| crystal | symmetry | system | expt. | method | remark | result |
|---|---|---|---|---|---|---|
| orthorhombic Lu<sub>2</sub>CoRu<sub>5</sub>B<sub>4</sub> | Cmmm | (010) plane strained biaxially by +1% | - | GGA-PBE | - | density of states within about 0.4 eV of the Fermi level 0.654 states/eV per atom |
| TlMnNiF6 | Imma | - | - | r²SCAN | - | largest spin moment on one atom 3.780 μB |
| tetragonal Au<sub>5</sub>HCl<sub>4</sub> | I4/mmm | - | - | rVV10 | - | volume 24.3 Å³/atom |
| orthorhombic Ga<sub>2</sub>InP<sub>2</sub>As | Imm2 | uniaxial strain ∥ [100]: -1.6% | - | GGA-PBEsol | - | lattice constant a 3.914 Å; lattice constant b 12.01 Å; lattice constant c 5.705 Å; density 4.843 g/cm³; mean distance to the nearest neighbour 2.402 Å; shortest distance from In to its first shell of neighbours 2.544 Å |
| hexagonal Ca<sub>3</sub>BPO<sub>3</sub> | P6<sub>3</sub>/mmc | - | - | SevenNet-0 (machine-learned potential) | - | shear modulus (Hill average) 35.86 GPa; Young's modulus (Hill average) 89.18 GPa; elastic constant C11 126.0 GPa; elastic constant C12 44.48 GPa; elastic constant C13 27.87 GPa; elastic constant C33 84.21 GPa |
| trigonal CrTi<sub>4</sub>NbN<sub>6</sub> | P-3m1 | uniaxial strain ∥ [0001]: -0.5% | - | GGA-PBEsol | - | mean transverse strain 0.147 % |
| Sr3Hg3As2P | P-6 | - | - | PET-OMat-S (machine-learned potential) | - | volume 26.6 Å³/atom |
| YCu4Al8 | I4/mmm | - | - | revTPSS | doubtful: it includes the strain energy of another functional's geometry | energy of formation -0.31 eV/atom |
| rhombohedral ordered Sn<sub>0.25</sub>Si<sub>0.25</sub>Ge<sub>0.5</sub> | R3m | (0001) plane strained biaxially by +1% | - | GGA-PBE | - | density of states within about 0.2 eV of the Fermi level 0.057 states/eV per atom; energy relative to the unstrained cell 1.868 meV/atom; mean in-plane stress, positive in tension 1.256 GPa |
| trigonal Co<sub>5</sub>Pd | P-3m1 | - | - | GGA-PBEsol | - | energy of formation 0.06 eV/atom |
| monoclinic ordered Zr<sub>0.25</sub>Ti<sub>0.75</sub>Si | Pm | (001) plane strained biaxially by +2.4% | - | PET-OMAD-S (machine-learned potential) | - | energy relative to the unstrained cell 14.17 meV/atom; mean in-plane stress, positive in tension 5.991 GPa |
| Hg3CdS2Te2 | P4/mmm | - | - | PET-MAD-S 1.6 (machine-learned potential) | - | energy of formation -0.13 eV/atom |
| orthorhombic TlVO<sub>3</sub> (thallium(I) metavanadate) | Pbcm | - | - | PBE+U | - | volume 18.1 Å³/atom |
| tetragonal V<sub>2</sub>SiN | P4/mmm | - | - | GGA-PBE | not the ground state | energy of formation 0.04 eV/atom |
| BaPbZr2O6 | Pmm2 | - | - | SevenNet-0 (machine-learned potential) | - | volume 15.4 Å³/atom |
| orthorhombic NiAlF<sub>5</sub> | Immm | - | - | PBEsol+U | - | net moment 0.29 μB/atom |
| rhombohedral MgCoO<sub>2</sub> | R-3m | - | - | GGA-PBEsol | - | density 5.216 g/cm³; mean distance to the nearest neighbour 2.083 Å; lattice constant a 2.941 Å; lattice constant c 14.70 Å; mean distance from the Co site to its 6 nearest neighbours 2.115 Å |
| Ge2N2O | Cmc21 | -1.5% uniaxial strain along [001], other dimensions held | - | r²SCAN | - | mean distance to the nearest neighbour 1.783 Å; shortest distance from N to its first shell of neighbours 1.816 Å; longest distance from N to its first shell of neighbours 1.831 Å |
| tetragonal Pb<sub>2</sub>TiSiO<sub>6</sub> | P4/mmm | - | - | SevenNet-0 (machine-learned potential) | - | bulk modulus 175 GPa |
| Sr2TiNbO6 | P4/mmm | - | - | GGA-PBE | - | lattice constant a 4.007 Å; lattice constant c 8.009 Å; density 5.321 g/cm³; mean distance to the nearest neighbour 2.149 Å; shortest distance from Nb to its first shell of neighbours 2.003 Å; longest distance from Nb to its first shell of neighbours 2.011 Å |
| monoclinic BiSbSeTe<sub>2</sub> | Cm | - | - | PBEsol+D3 | - | calculated band gap 0.25 eV |
| orthorhombic ordered CdS<sub>0.5</sub>Se<sub>0.5</sub> | Pmc2<sub>1</sub> | 67% unlike-species pairs, Pmc21 ordering | - | GGA-PBEsol | doubtful: it includes the strain energy of another functional's geometry | energy relative to the Pm order -0.940 meV/atom |
| gamma-Ge3N4 | Fd-3m | - | - | PET-MAD-S 1.6+D3(BJ) (machine-learned potential) | - | volume 9.8 Å³/atom |
| rhombohedral ordered Hf<sub>0.6</sub>Zr<sub>0.4</sub>N | R-3m | - | - | WC | doubtful: it includes the strain energy of another functional's geometry | energy of formation -2.16 eV/atom |
| orthorhombic NbW<sub>3</sub>S<sub>8</sub> | Pmm2 | uniaxially strained by +2.4% along [001], zero transverse strain | - | PBE+D3(BJ) | - | density of states within about 0.4 eV of the Fermi level 0.225 states/eV per atom; energy relative to the unstrained cell 6.949 meV/atom; uniaxial stress, positive in tension 5.283 GPa |
| TiNbCAl | R3m | - | - | DFT-LDA | - | calculated band gap 0.00 eV |
| hexagonal BaAlBO<sub>3</sub>F<sub>2</sub> | P-62c | uniaxial strain ∥ [0001]: +1.5% | unstrained BaAlBO3F2 (P63/m): volume 12.12 Å³/atom (diffraction) | GGA-PBEsol | - | volume 12.1 Å³/atom |
| MoAl | R-3m | on the lattice of TiAl | - | GGA-PBE | - | calculated band gap 0.00 eV |
| tetragonal LaScNb<sub>2</sub>O<sub>8</sub> | I-4 | - | - | RPBE | doubtful | mean electron mass 2.10 m_e |
| monoclinic ordered W<sub>0.75</sub>Mo<sub>0.25</sub>S<sub>1.25</sub>Se<sub>0.75</sub> | Pm | at p = 6 GPa | - | PBE0@PBE | - | calculated band gap 1.69 eV |
| hexagonal TaCr<sub>2</sub> | P6<sub>3</sub>/mmc | at p = 10 GPa | - | GGA-PBEsol | - | lowest optical phonon at the zone centre (negative if imaginary) 90.22 cm⁻¹ |
| trigonal ordered WSe<sub>1.5</sub>Te<sub>0.5</sub> | P3m1 | uniaxial strain ∥ [1-100]: +2.4% | - | rev-vdW-DF2 | - | lattice constant a 3.416 Å; lattice constant c 13.29 Å; density 9.183 g/cm³; mean distance to the nearest neighbour 2.582 Å; shortest distance from W to its first shell of neighbours 2.550 Å; longest distance from W to its first shell of neighbours 2.734 Å |